We ran r²SCAN+rVV10 on Ag6Cu (space group R-3) and found that its volume per atom is 16.2 Å^3/atom.
We ran vdW-DF3-opt2 on ZnInGa (space group P4/nmm, no. 129) and found that its volume per atom is 20.1 Å^3/atom.
We ran r2SCAN meta-GGA on In8Bi7P (space group Imm2) and found that its volume per atom is 38.8 Å^3/atom.
We ran PET-OMat-S (machine-learned potential) on VIrCuGa (space group F-43m, no. 216) and found that its volume per atom is 13.7 Å^3/atom.
When Cu2PS4 (space group I-42m, no. 121) is calculated with r2SCAN meta-GGA, the volume per atom is 19.4 Å^3/atom.
We ran PET-OMat-S (machine-learned potential) on Fe5CoPd2Pt2 (space group Pmm2, no. 25) and found that its volume per atom is 13.4 Å^3/atom.
We ran DFT (PBEsol) on Y3ZnAl2 (space group P-3m1, no. 164) and found that its volume per atom is 22.4 Å^3/atom.
We ran DFT (PBEsol) on Mg2Hg2ZnCd3S8 (space group Pm, no. 6) (remark: doubtful: it relaxed to a cell whose proportions differ from the given one's by over 8%) and found that its volume per atom is 23.6 Å^3/atom.
We ran DFT (PBEsol) on AlBN2 (space group Pc, no. 7) and found that its volume per atom is 9.0 Å^3/atom.
We ran DFT-LDA on ScBiSb2Se6 (space group Cm, no. 8) and found that its volume per atom is 25.5 Å^3/atom.
We ran MACE-MPA-0 (machine-learned potential) on MgLaZn (space group P-62m, no. 189) and found that its volume per atom is 25.5 Å^3/atom.
When In4BNP4 (space group Cm, no. 8) is calculated with DFT (PBEsol), the volume per atom is 20.0 Å^3/atom.
We ran DFT (PBEsol) on SrH2F4 (space group Fddd, no. 70) and found that its volume per atom is 12.3 Å^3/atom.
We ran DFT (PBEsol) on SrFe2ZrO6 (space group Pmn2_1, no. 31) (remark: not the ground state) and found that its volume per atom is 10.7 Å^3/atom.
We ran r2SCAN meta-GGA on ThCr2Si2-type BaRh2As2 (space group I4/mmm, no. 139) and found that its volume per atom is 21.4 Å^3/atom.
When CoPS (space group Pmn2_1, no. 31) is calculated with PET-OMat-S (machine-learned potential), the volume per atom is 13.6 Å^3/atom.
We ran HSE06 hybrid DFT on VMoNi8 (space group P4/m, no. 83) and found that its volume per atom is 11.0 Å^3/atom.
When Sr5N2Se2 (space group C2/m) is calculated with SG4, the volume per atom is 25.8 Å^3/atom.
We ran SevenNet-l3i5 (machine-learned potential) on Fe10Ga5Sn (space group Immm, no. 71) and found that its volume per atom is 13.0 Å^3/atom.
When In3S4 (space group C2/m, no. 12) is calculated with rev-vdW-DF2, the volume per atom is 22.5 Å^3/atom. As measured, In3S4 (Fd-3m) has a volume of 22.02 Å³/atom (diffraction).
We ran HSE06+D3 on BiTe2Br4 (space group P-1, no. 2) and found that its volume per atom is 36.6 Å^3/atom.
When IrIn2O6 (space group Pnnm) is calculated with r²SCAN+D3(BJ)-ATM, the volume per atom is 13.0 Å^3/atom.
We ran DFT (PBEsol) on Ca5Mg3C16 (space group Fmmm, no. 69) and found that its volume per atom is 15.3 Å^3/atom.
We ran SevenNet-l3i5 (machine-learned potential) on GdNi4As2 (space group P42/mnm) and found that its volume per atom is 14.3 Å^3/atom.
We ran MACE-MPA-0 (machine-learned potential) on Rb2CoF4 (space group I4/mmm, no. 139) and found that its volume per atom is 18.1 Å^3/atom.
We ran DFT (PBEsol) on Sc2Zr2Ag (space group I4/mmm, no. 139) and found that its volume per atom is 21.2 Å^3/atom.
We ran rVV10 on MoVTe4 (space group Cm, no. 8) and found that its volume per atom is 25.8 Å^3/atom.
We ran r2SCAN meta-GGA on Ag4Al3GaS8 (space group C2, no. 5) and found that its volume per atom is 21.2 Å^3/atom.
When KGeF2Cl (space group P2_1/m, no. 11) is calculated with optB88-vdW, the volume per atom is 20.8 Å^3/atom.
When PbCl2F (space group I4/mmm, no. 139) is calculated with r2SCAN meta-GGA, the volume per atom is 32.4 Å^3/atom.
When LaAuCu2 (space group Cmcm) is calculated with r2SCAN meta-GGA, the volume per atom is 19.3 Å^3/atom.
We ran r2SCAN meta-GGA on Pb4SnSe4Te (space group Cm, no. 8) and found that its volume per atom is 30.0 Å^3/atom.